First-principles data

PBEsol predicts that an ultrathin sheet of MoSeTe (remark: without LO-TO splitting) has a top optical phonon of 327 cm⁻¹.

LDA predicts that zinc-blende InAs in F-43m (remark: without LO-TO splitting) has a top optical phonon of 214 cm⁻¹. When it is measured, the highest zone-centre phonon is 214.8 cm⁻¹.

RPBE gives WZ AlAs (remark: without LO-TO splitting) a top optical phonon of 343 cm⁻¹. When AlAs (zinc blende, F-43m) is measured, the highest zone-centre phonon is 363 cm⁻¹ (Raman).

PBE predicts that B2 RuSi (-3% uniaxial deformation along [110]) (remark: without LO-TO splitting) has a top optical phonon of 284 cm⁻¹.

LDA predicts that zinc-blende Si0.5Ge0.5 in F-43m, cubic (remark: without LO-TO splitting) has a top optical phonon of 412 cm⁻¹. When Si0.5Ge0.5 (diamond-type random alloy, Fd-3m) is measured, the highest zone-centre phonon is 490 cm⁻¹ (film, 300 K, Raman scattering).

PBEsol gives AlLi2Ti in Fm-3m, cubic (remark: without LO-TO splitting) a top optical phonon of 473 cm⁻¹.

PBEsol predicts that As2Cd2Sr in P-3m1, trigonal ((0001) in-plane biaxial strain of -1.2%) (remark: without LO-TO splitting) has a top optical phonon of 177 cm⁻¹.

PBE predicts that cubic perovskite O3SrTi (remark: without LO-TO splitting) has a top optical phonon of 511 cm⁻¹. Experiment gives it a highest zone-centre phonon of 546 cm⁻¹ (cubic perovskite, earlier experimental reports).